First-principles data

When Ag2CdSiS4 (Pmn21) is measured, the band gap is 2.56 eV (powder, diffuse reflectance). At the DD-r²SCANH with spin-orbit coupling level, Ag₂CdSiS₄ (No. 31) shows a calculated energy gap of 2.66 eV.